Simulation summary

Task: estimate the r2SCAN+rVV10 result for BeHF (Cmcm).
Answer: atomic volume 10.3 Å³/atom

Task: estimate the DD-r2SCANH with spin-orbit coupling result for thallium hexachloroplatinate (Tl2PtCl6) (Fm-3m).
Answer: offset of the lowest direct gap above the band gap computed with DD-r²SCANH 0.07 eV

Task: estimate the r2SCAN meta-GGA result for cubic perovskite SrTaO3 (Pm-3m).
Answer: centroid of the occupied O p-projected density of states -6.90 eV

Task: estimate the r2SCAN meta-GGA result for Dy2SiTe (Fd-3m) (remark: 4f moments left out).
Answer: magnetic moment 0.00 μ_B/atom

Task: estimate the GGA-PBE result for BaSrSn (Pnma).
Answer: formation energy from the elements -0.65 eV atom⁻¹

Q: What does r2SCAN meta-GGA give for Fe8P (R-3)?
A: The atomic volume is 11.5 Å³/atom.

Q: What does GGA-PBE give for BaGa2As2 (R-3m)?
A: The theoretical density is 5.28 g/cm^3, the E_compound − E_competing phases is 39 meV/atom, the crystal binding energy relative to isolated atoms is 3.24 eV atom⁻¹ and the DOS at the Fermi level is 0.008 per eV per atom.
Measurements on BaGa2As2 (phase not stated) find a density of 5.53 g/cm³ (200 K, calculated from X-ray cell).

Q: What does r2SCAN meta-GGA give for Na3NiO3 (C2/m)?
A: The calculated band gap E_g is 1.32 eV.

Task: estimate the r2SCAN+U result for Fe3TiO6 (P1).
Answer: atomic volume 10.4 Å³/atom

Q: What does GGA-PBE give for Lu2NCl3 (C2/c)?
A: The formation energy from the elements is -2.07 eV atom⁻¹.

Q: What does r2SCAN+rVV10 give for manganese tribromide (MnBr3) (R3)?
A: The calculated direct gap E_g^dir is 0.16 eV.

Task: estimate the r2SCAN meta-GGA result for β-PtO2 (Pnnm) (no spin).
Answer: theoretical density 11.73 g/cm^3 and crystal binding energy relative to isolated atoms 4.41 eV atom⁻¹
In the lab, PtO2 (phase not stated) shows a density of 10200 kg/m³ (298 K).

Task: estimate the r2SCAN meta-GGA result for LaY3S6 (P21/m).
Answer: theoretical density 4.12 g/cm^3, E_compound − E_competing phases -11 meV/atom and crystal binding energy relative to isolated atoms 5.86 eV atom⁻¹

Task: estimate the r2SCAN meta-GGA result for Cs2CoS3 (C2/m).
Answer: magnetic moment 0.00 μ_B/atom

Task: estimate the r2SCAN+U result for CsCoF4 (Cmcm).
Answer: atomic volume 20.1 Å³/atom
When CsCoF4 (I-4c2) is measured, the volume is 16.57 Å³/atom (diffraction).

Task: estimate the r2SCAN meta-GGA result for GdCuSb2 (P4/nmm).
Answer: theoretical density 8.33 g/cm^3, E_compound − E_competing phases -7 meV/atom, crystal binding energy relative to isolated atoms 3.95 eV atom⁻¹ and DOS at the Fermi level 0.31 per eV per atom

Task: estimate the r2SCAN meta-GGA result for TiFeGe (Pnma).
Answer: theoretical density 6.83 g/cm^3, E_compound − E_competing phases -51 meV/atom, crystal binding energy relative to isolated atoms 4.92 eV atom⁻¹ and DOS at the Fermi level 0.25 per eV per atom

Task: estimate the r2SCAN meta-GGA result for KLaCu2As2 (P-3m1).
Answer: atomic volume 23.2 Å³/atom

Task: estimate the HSE06 hybrid DFT result for SrCaPb (Pnma).
Answer: magnetic moment 0.00 μ_B/atom

Q: What does a learned potential, on a structure that the potential relaxed and DFT didn't give for Be2NbBN4 (Pc)?
A: The equilibrium volume V_0 from ML force field relaxation only (no DFT relaxation) is 8.43 Å³/atom, the MLIP formation energy (MLIP-relaxed structure, no DFT relaxation) is -0.949 eV atom⁻¹ and the MLIP energy above competing phases (MLIP-relaxed structure, no DFT relaxation) is 225 meV/atom.

Q: What does r2SCAN+U give for Na2NiPdF6 (P21/c)?
A: The site magnetic moment (max.) is 1.74 μ_B, the magnetic polarization J is 0.00 T and the energy gain of the FM state over the most stable alternative spin configuration is -14 meV per magnetic atom.

Task: estimate the r2SCAN+rVV10 result for NaMgVO4 (R-3).
Answer: formation energy from the elements -2.68 eV atom⁻¹

Task: estimate the r2SCAN meta-GGA result for La3Ni8 (P-4m2).
Answer: theoretical density 8.12 g/cm^3, crystal binding energy relative to isolated atoms 4.66 eV atom⁻¹ and DOS at the Fermi level 0.753 per eV per atom

Q: What does r2SCAN meta-GGA give for Cu3TiO4 (P-1)?
A: The atomic volume is 11.8 Å³/atom.